First-principles data

GGA-PBE predicts that Ti1 W1 (Cmmm, #65) (+2% biaxial strain in the (001) plane) has a density of states within about 0.2 eV of the Fermi level of 1.344 states/eV per atom, a mean Fermi velocity of 4.052 10⁵ m/s, an energy relative to the unstrained cell of 10.26 meV/atom and a mean in-plane stress, positive in tension of 5.070 GPa. GGA-PBE gives fct FePt a magnetic moment of 1.6 μB/atom. Experiment gives it a net moment of 1.7 μB/atom. WC gives In1 N2 Sc1 (P3m1, #156) an electron effective mass of 0.20 m_e. PBE+D3(BJ) gives Se (P3121, #152) a volume of 24 Å³/atom. As measured, it has a volume of 27.10 Å³/atom (diffraction). r2SCAN+rVV10 gives Al1 In1 Sb2 (P-4m2, #115) an elastic Debye temperature of 241.0 K. GGA-PBE predicts that Al1 In1 N2 (Pna21, #33) has a density of 5.402 g/cm³, a mean distance to the nearest neighbour of 1.972 Å, a lattice constant a of 5.763 Å, a lattice constant b of 6.695 Å, a lattice constant c of 5.411 Å and a shortest distance from In to another atom of 2.165 Å. GFN1-xTB (tight binding) predicts that C2 N2 Ti3 V1 (Cm, #8) (-3.6% biaxial strain in the (001) plane) has an energy relative to the unstrained cell of 33.47 meV/atom and a mean in-plane stress, positive in tension of -17.70 GPa. GGA-PBEsol gives CaMn2P2 (P-3m1) (spins alternating (11-20) planes) a density of states within about 0.4 eV of the Fermi level of 0.921 states/eV per atom, a largest spin moment on one atom of 1.564 μB and an energy relative to the ferromagnetic start of 57.73 meV per Mn atom. GGA-PBE gives C2 Hf1 Si1 (P63mc, #186) (-0.8% biaxial strain in the (0001) plane) a volume of 13 Å³/atom. GGA-PBE predicts that vaterite CaCO3 (Ama2 model) (-1% biaxial strain in the (001) plane) has a volume of 13 Å³/atom. In experiments on unstrained CaCO3 (Ama2), the volume is 12.51 Å³/atom (293 K, diffraction). GGA-PBE predicts that Pd1 Pt1 Te4 (C2/m, #12) has a density of states within about 0.2 eV of the Fermi level of 0.454 states/eV per atom. GGA-PBEsol predicts that In1 N4 Sc2 Y1 (I4/mmm, #139) (remark: doubtful) has a mean electronic relative permittivity of 10.39. GGA-PBEsol predicts that As1 Au3 Li3 P1 (P3m1, #156) has a density of states within about 0.2 eV of the Fermi level of 0.121 states/eV per atom. GGA-PBE gives Cu1 Pt3 (Pmmm, #47) a volume of 15 Å³/atom. SevenNet-0 (machine-learned potential) predicts that Al1 Au1 Co1 (P3m1, #156) (remark: without LO-TO splitting) has a highest zone-center phonon of 401 cm-1. rigid-ion Morse (force field) gives ilmenite-type MgSnO3 (R-3) (-1% biaxial strain in the (0001) plane) a volume of 11 Å³/atom.